Computed values

PBEsol+SOC predicts that a B substitutional on Ge (B_Ge) (site 2 of 2) in ordered Sn0.25Ge0.75O2 (#5) (1/6 substitution) has a net spin moment of the cell of 1 μB, a largest spin moment on one atom of 0.338 μB and a largest orbital moment on one atom, in size of 0.001 μB. PBEsol gives TiNbCN (#12) a volume of 10.2 Å³ per atom. r2SCAN predicts that Hf2Zr2GaSi (C2) has a computed band gap of 0.00 eV. PBEsol gives CoNi3Cu4 (#42) a density of states within about 0.4 eV of the Fermi level of 1.145 states/eV per atom, a spin polarisation near the Fermi level of -54.31 %, a largest spin moment on one atom of 1.623 μB and an energy of mixing from NiCu and CoCu in the Pmma structure of 21.20 meV/atom. PBEsol gives W2Co3Cu3 (#155) a volume of 11.9 Å³ per atom. rev-vdW-DF2 gives neutral Al on the Hf site (Al_Hf) in HfNi4Al3 (#123) (calculated in a cell of 32 atoms) a density of states within about 0.4 eV of the Fermi level of 0.500 states/eV per atom. HSE06 gives the (110) surface of Ti3CuZn2 (P4/mmm) (3.9 Å film) a computed band gap of 0.00 eV. HSE06 predicts that the (100) surface of UCuPO (P4/nmm) (3.7 Å film) has a magnetic moment of 0.50 μB per atom. DSH gives Ag2CuVTe4 (P-42m) a computed band gap of 1.31 eV. HSE06 gives the Rh2Pt3(101) surface (#139) (8.1 Å thick) a work function of 5.00 eV. rVV10 gives Fe2NiTe2 (#72) a lowest optical phonon at the zone centre (negative if imaginary) of 60.02 cm⁻¹. HSE06 predicts that the (110) surface of AgInBi (F-43m) (4.8 Å film) has a computed band gap of 0.00 eV. PET-OMat-S (machine-learned potential) predicts that the Sc2Ag3(110) surface (#139) (7.4 Å thick) has a surface energy of 0.99 J/m². HISS predicts that Mn2FeB2 (#127) has a density of states within about 0.2 eV of the Fermi level of 0.296 states/eV per atom, a spin polarisation near the Fermi level of -19.57 % and a largest spin moment on one atom of 3.171 μB. BEEF-vdW gives TbIr2B2 (#70) a density of states within about 0.2 eV of the Fermi level of 1.266 states/eV per atom, a spin polarisation near the Fermi level of -71.37 % and a largest spin moment on one atom of 5.577 μB. MACE-MPA-0 (machine-learned potential) predicts that Bi substituting for Te (site 6 of 6) in Cd3Hg2ZnTe6 (P1) (1 in 18) has a substitution energy of 1.37 eV. r2SCAN+rVV10 predicts that neutral Ni on the Pt site (Ni_Pt) (5-fold site) in Ca2Pt3NiGe4 (#115) (calculated in a cell of 30 atoms) has a density of states within about 0.4 eV of the Fermi level of 0.471 states/eV per atom. PBEsol predicts that the Mn3Ge(0001) surface (#194) (4.1 Å thick) has a density of states within about 0.2 eV of the Fermi level of 1.015 states/eV per atom, a spin polarisation near the Fermi level of 31.61 % and a largest spin moment on one atom of 0.911 μB. HISS predicts that the (001) surface of InCrO3 (Pnma) (7.7 Å film) (remark: not the ground state) has a magnetic moment of 0.60 μB per atom. TM gives a Ca substitutional on Sc (Ca_Sc) in discandium carbide (Sc2C) (#164) (1/18 substitution) a density of states within about 0.4 eV of the Fermi level of 0.760 states/eV per atom. PBEsol+DMFT gives TlCrF6 (R-3) a largest lasting moment of a d shell in the paramagnet of 2.932 μB and a largest instantaneous moment of a d shell of 3.021 μB. As measured, undoped GeBi2Te4 (R-3m) has a band gap of 0.2 eV. ωB97X predicts that Mg substituting for Ge in GeBi2Te4 (R-3m) (1 in 4) has a computed widest gap near the Fermi level of 4.774 eV and a computed gap between filled and empty levels of 4.774 eV. PET-MAD-S 1.6 (machine-learned potential) gives the Rh5Pd(101) surface (#123) (10.4 Å thick) a surface energy of 2.39 J/m². HSE06 gives Ba2Cu2O3 (C2/m) a computed smallest direct gap of 3.710 eV.